{"formula": "CrMn2GeC", "sg": "Cmcm", "xc": "r²SCAN", "net magnetic moment μ [Bohr magnetons per atom]": 0.00}
{"formula": "W6TcSi2", "sg": "I4/mmm, no. 139", "xc": "r²SCAN", "shear modulus μ [GPa]": 163.6, "modulus of elasticity in tension [GPa]": 414}
{"formula": "Cu3ScO6", "sg": "P6_3mc, no. 186", "xc": "r²SCAN", "net magnetic moment μ [Bohr magnetons per atom]": 0.00}
{"formula": "Ti2O3", "sg": "C2/c", "xc": "a test of r2SCAN+U's magnetic order (no splitting calculated)", "remark": "not an altermagnet", "HSE06 mean altermagnetic band splitting [eV]": 0.000}
{"formula": "RhAs2", "sg": "Pa-3, no. 205", "case": "spin-unpolarized", "xc": "r2SCAN+rVV10", "ΔE_f [eV per atom]": -0.42}
{"formula": "CuSc2GaO6", "sg": "Ibca", "xc": "r2SCAN+U", "mass per unit volume [g/cm³]": 4.85}
{"formula": "Fe2O3", "sg": "P-6m2", "xc": "r2SCAN+U", "bulk modulus B [GPa]": 87, "measured": "Fe2O3 (corundum type, R-3c): bulk modulus 219 GPa (single crystal, 300 K, single-crystal X-ray diffraction)"}
{"formula": "Zr4TaB2", "sg": "I4/mcm", "xc": "r²SCAN", "mass per unit volume [g/cm³]": 7.40, "energy above the lowest-energy combination of other phases [meV per atom]": 271, "atomization energy per atom [eV per atom]": 6.37, "total DOS at the Fermi energy [per eV per atom]": 0.99}
{"formula": "MgCo2Be8Si", "sg": "P-4m2, no. 115", "xc": "r²SCAN", "ΔE_f [eV per atom]": -0.18}
{"formula": "(1 0 0) ordered Sr0.375Ca0.625MnO3 surface", "sg": "Pmc2_1, no. 26", "xc": "r2SCAN+U", "remark": "may be polar", "surface energy [J m⁻²]": 1.27}
{"formula": "CoInSn2", "sg": "P4/nmm, no. 129", "xc": "r²SCAN", "remark": "the magnetic order is undecided", "net magnetic moment μ [Bohr magnetons per atom]": 0.00}
{"formula": "FePO4", "sg": "I-4, no. 82", "xc": "r2SCAN+U", "shear modulus μ [GPa]": 13, "modulus of elasticity in tension [GPa]": 30}
{"formula": "La2Cu2O5", "sg": "P2/c, no. 13", "xc": "r2SCAN+U", "net magnetic moment μ [Bohr magnetons per atom]": 0.00}
{"formula": "CaAg2F8", "sg": "P4/mcc, no. 124", "xc": "r²SCAN", "volume [A^3/atom]": 15.0}
{"formula": "AgGa4GeSb3", "sg": "P-43m", "xc": "r2SCAN+D4", "shear modulus μ [GPa]": 31, "modulus of elasticity in tension [GPa]": 80}
{"formula": "Y4MnFe2AlO12", "sg": "P2_1/c, no. 14", "xc": "r²SCAN", "mass per unit volume [g/cm³]": 5.59, "energy above the lowest-energy combination of other phases [meV per atom]": 19, "atomization energy per atom [eV per atom]": 6.39}
{"formula": "(01-11) CoTiN2 surface", "sg": "P3m1, no. 156", "xc": "r²SCAN", "surface energy [J m⁻²]": 1.16}
{"formula": "Ag2MgHfO4", "sg": "Pbcn, no. 60", "xc": "r²SCAN", "volume [A^3/atom]": 13.5}
{"formula": "YScZrO5", "sg": "P-1, no. 2", "xc": "r²SCAN", "mass per unit volume [g/cm³]": 5.05, "energy above the lowest-energy combination of other phases [meV per atom]": 38, "atomization energy per atom [eV per atom]": 7.31}
{"formula": "RbTlI2Br2", "sg": "Pnma, no. 62", "xc": "HSE", "calculated band-gap energy [eV]": 2.58}
{"formula": "Fe3O2F5", "sg": "P2_1/c, no. 14", "xc": "r2SCAN+U", "maximum on-site magnetic moment [μB]": 4.00, "lowest energy among non-FM spin configurations, referenced to FM [meV per magnetic atom]": -176}
{"formula": "CrVO(PO4)", "sg": "C2/c, no. 15", "xc": "r²SCAN", "bulk modulus B [GPa]": 173}
{"formula": "Mg3MoN4", "sg": "P-1", "case": "(100) surface", "xc": "r²SCAN", "ionization potential [eV]": 4.81}
{"formula": "CuPtMo2S6", "sg": "C2, no. 5", "xc": "r2SCAN+rVV10", "ΔE_f [eV per atom]": -0.65}